Task: estimate the SCAN result for ReSSe (P-3m1).
Answer: DOS near E_F (about ±0.2 eV) 0.589 states/eV per atom

Q: What does PW91 give for CsCl-type YRh (under 8 GPa)?
A: The atomic volume is 19.0 Å³ per atom.
Experimentally, YRh (Pm-3m) at ambient pressure has a volume of 19.77 Å³/atom (diffraction).

Q: What does HSE06 give for a sheet of GeSc2Te4?
A: The electron affinity is 4.18 eV.

Task: estimate the r2SCAN result for LaAuCoGe2 (I-4m2, #119) (remark: doubtful: it includes the strain energy of another functional's geometry).
Answer: E_f -0.58 eV per atom

Q: What does r2SCAN give for In2AlN2Sb (Imm2, #44)?
A: The calculated bandgap energy is 0.00 eV.

Q: What does PBE give for MnSnO4 (Cmmm, #65)?
A: The bulk modulus is 193 GPa.

Q: What does PBEsol give for NaFeS2O8 (C2/m)?
A: The mass density is 3.007 g/cm3, the average distance from each atom to its closest neighbor is 1.592 angstrom, the a is 8.060 angstrom, the b-axis lattice constant is 5.200 angstrom, the cell length c is 7.141 angstrom and the conventional unit-cell parameter β is 91.19 deg.
When it is measured, a = 8.02, b = 5.14, c = 7.18 Å (on the paper's own axes).

Q: What does PBEsol give for SrFeNO2 (P4/mmm) (at 5 GPa)?
A: The net magnetic moment μ is 0.38 μB per atom.

Q: What does MACE-MPA-0 (machine-learned potential) give for ordered Sn0.5Si0.5O2 (F222, #22) (-3% equibiaxial strain in (001))?
A: The atomic volume is 17.3 Å³ per atom.

Q: What does PBEsol give for La3CoAl2O9 (P4/mmm)?
A: The net magnetic moment μ is 0.07 μB per atom.

Q: What does HSE06 give for α-SnSe?
A: The calculated bandgap energy is 1.12 eV.
In experiments on it, the band gap is 0.9 eV (orthorhombic GeS type).

Task: estimate the GLLB-SC result for ordered Ge0.25Si0.75O2 (C2/m, #12) (+2% equibiaxial strain in (010)).
Answer: calculated bandgap energy 6.32 eV

Task: estimate the SCAN result for NiMnSb (I-4m2, #119) (remark: not the ground state).
Answer: net magnetic moment μ 0.00 μB per atom
Measurements on NiMnSb (C1_b half-Heusler, F-43m) find a saturation moment per atom of 1.33 μB.

Task: estimate the r2SCAN result for ordered Zr0.5Ti0.5VCo2Si2 (Pm, #6) (-1% equibiaxial strain in (001)).
Answer: DOS near E_F (about ±0.4 eV) 0.700 states/eV per atom, E_strained − E_unstrained 2.920 meV per atom and direction-averaged in-plane stress σ_ip (positive for tension) -3.724 GPa

Task: estimate the HSE06 result for a 2D form of B2PN (-1.6% uniaxial strain along the shortest lattice vector).
Answer: calculated direct band gap 2.538 eV

Task: estimate the r2SCAN result for TaMn4Al8 (I4/mmm, #139) (remark: doubtful: it includes the strain energy of another functional's geometry).
Answer: E_f -0.15 eV per atom

Q: What does LDA give for TiPTe3 (R-3)?
A: The net magnetic moment μ is 0.00 μB per atom.

Q: What does LDA give for Mg2ZnCl6 (C2/m) (-1% biaxial strain in the (100) plane)?
A: The E_strained − E_unstrained is 0.839 meV per atom and the direction-averaged in-plane stress σ_ip (positive for tension) is -0.674 GPa.

Q: What does PBE+D3(BJ) give for Pt3SSe5 (P3m1) (+3% biaxial strain in the (0001) plane)?
A: The DOS near E_F (about ±0.2 eV) is 0.225 states/eV per atom, the E_strained − E_unstrained is 19.76 meV per atom and the direction-averaged in-plane stress σ_ip (positive for tension) is 5.566 GPa.

Task: estimate the PBE result for MgZn5S6 (P3m1).
Answer: orientationally averaged effective hole mass (harmonic average) 0.479 m_0

Q: What does rev-vdW-DF2 give for Pt2InBi (Pmn21)?
A: The DOS near E_F (about ±0.2 eV) is 0.547 states/eV per atom.

Task: estimate the r²SCAN+D4 result for beta-MgCl2 (P-3m1).
Answer: G_Hill 14.32 GPa, Young's modulus (Voigt–Reuss–Hill average) 35.65 GPa, E − E(R-3m) 0.03 meV per atom and Poisson's ratio (Voigt–Reuss–Hill average) 0.245

Q: What does PET-OMAD-S (machine-learned potential) give for PbSn4Se5 (I4/mmm, #139) (+1.2% uniaxial strain parallel to [100])?
A: The E_strained − E_unstrained is 0.438 meV per atom and the σ (uniaxial, tension positive) is 0.427 GPa.

Q: What does PBEsol give for HfSiN2O (Cm, #8)?
A: The average electron effective mass is 0.99 m_0.

Q: What does PET-MAD-S 1.6 (machine-learned potential) give for TiTaW6 (Pmmm, #47)?
A: The E_f is -0.08 eV per atom.

Task: estimate the r2SCAN result for LiFeP (P4/nmm, #129) (remark: without LO-TO splitting).
Answer: ω_max(Γ) 421 cm^-1

Q: What does PBE give for Sr2RuSnO6 (C2/m, #12) (+2% equibiaxial strain in (100))?
A: The atomic volume is 13.5 Å³ per atom.

Q: What does MEAM (force field) give for B2 CoAl (+2.25% strain along the [001] axis, no transverse cell relaxation)?
A: The lowest zone-center optical phonon frequency (negative if imaginary) is 285.0 cm^-1.

Q: What does revPBE give for CrSi2 (P6422)?
A: The calculated direct band gap is 0.571 eV.
As measured, it has a smallest direct gap of 0.67 eV (optical absorption).

Task: estimate the HSE06@PBE result for Ca2ZnF6 (Immm, #71).
Answer: calculated bandgap energy 7.56 eV

Task: estimate the PBEsol result for RhCuCd4 (I422, #97) (at the lattice parameters of RhAuCd4).
Answer: average distance from each atom to its closest neighbor 2.701 angstrom and average Cu-site bond length (10 nearest neighbors) 2.721 angstrom

Q: What does PBEsol give for ZrGe2SiO8 (Imm2, #44) (remark: doubtful: it includes the strain energy of another functional's geometry)?
A: The energy relative to the Cmm2 ordering is -4.761 meV per atom.